Simulation summary

crystal  symmetry  system  theory  remark  result  expt.
WTiN2  P4/mmm  -  r2SCAN  -  volume per atom 9.8 Å³ per atom  -
NiSe4  P1  -  r²SCAN+rVV10  -  crystallographic density Dx 5.66 g/cm3; decomposition energy (negative if stable) 31 meV per atom; crystal binding energy relative to isolated atoms 3.32 eV/atom; electronic DOS g(EF) 0.13 per eV per atom  -
VOs2Ge  Fm-3m  -  r2SCAN  -  crystallographic density Dx 15.30 g/cm3; decomposition energy (negative if stable) 67 meV per atom; crystal binding energy relative to isolated atoms 6.32 eV/atom; electronic DOS g(EF) 0.54 per eV per atom  -
MgCuCsF6  Cm  -  r²SCAN+U  -  computed direct gap Eg^dir 1.25 eV  -
Sn2Au2O3  I2_13  -  r²SCAN+rVV10  -  net magnetic moment μ 0.00 μB/atom  -
SnGe2O5  P-3  -  r²SCAN+rVV10  -  crystallographic density Dx 5.68 g/cm3  -
Sc2SeS2  C2/m  -  r²SCAN+rVV10  -  bulk modulus K 62 GPa  -
Gd2S3-type Y2O3  -  -  r2SCAN  -  volume per atom 12.8 Å³ per atom  Y2O3 (Ia-3): volume 14.81 Å³/atom (diffraction)
ScGaTe2Se  Cmc21  -  r²SCAN+rVV10  -  volume per atom 29.0 Å³ per atom  -
CsRbSrSi4  P21  -  r2SCAN  -  volume per atom 33.6 Å³ per atom  -
Ir3O5  Pmn2_1  -  r2SCAN  the magnetic order is undecided  net magnetic moment μ 0.01 μB/atom  -
Ta3InN6  C2/m  -  r2SCAN  -  heat of formation -0.98 eV/atom  -
MnMoGe  Pnma  -  r2SCAN  -  G 75 GPa; Young's modulus of elasticity 194 GPa  -
Nb2CoN3  P-62m  -  r2SCAN  -  bulk modulus K 278 GPa  -
MgAs2O6  P-31m  (10-12) surface  r²SCAN+rVV10  -  surface energy per unit area 1.13 J/m^2  -
Zr3SrCS5  C2/m  -  r2SCAN  -  crystallographic density Dx 4.35 g/cm3; decomposition energy (negative if stable) 69 meV per atom; crystal binding energy relative to isolated atoms 5.88 eV/atom; electronic DOS g(EF) 0.15 per eV per atom  -
Fe2NiSe3  R-3c  -  r²SCAN+rVV10  -  computed energy gap 0.00 eV  -
BaCoN  P63/mmc  -  r2SCAN  -  computed energy gap 0.00 eV  -
PtNi4Co3  Pmmm  -  r2SCAN  -  heat of formation -0.03 eV/atom  -
B1 ScAs  -  no spin  r2SCAN  -  heat of formation -1.59 eV/atom  ScAs (NaCl structure, Fm-3m): formation enthalpy -65.2 kcal/mol
Mg2Cu8Ag10O15  I4_1/a  -  r²SCAN+rVV10  -  largest atom-resolved magnetic moment 0.60 μB; volume magnetization μ0M 0.00 T; E(lowest non-FM order) − E(FM) -34 meV per magnetic atom  -
Pd3Co2Fe  Cmmm  -  r2SCAN  -  net magnetic moment μ 1.38 μB/atom  -
tetragonal BaTiO3  P4mm  -  r2SCAN  -  heat of formation -3.41 eV/atom  formation enthalpy -1660 kJ/mol (298 K, Barin's thermochemical tables)
Pd3Ni2Ba  P6/mmm  double counting: fixed, kelvin: 600  PBEsol+DMFT at 600 K with a fixed double counting  -  magnetic-ion character at the poorer band edge in DMFT, set to 0 if gapless or if a wide band determines the gap 0.00 %  -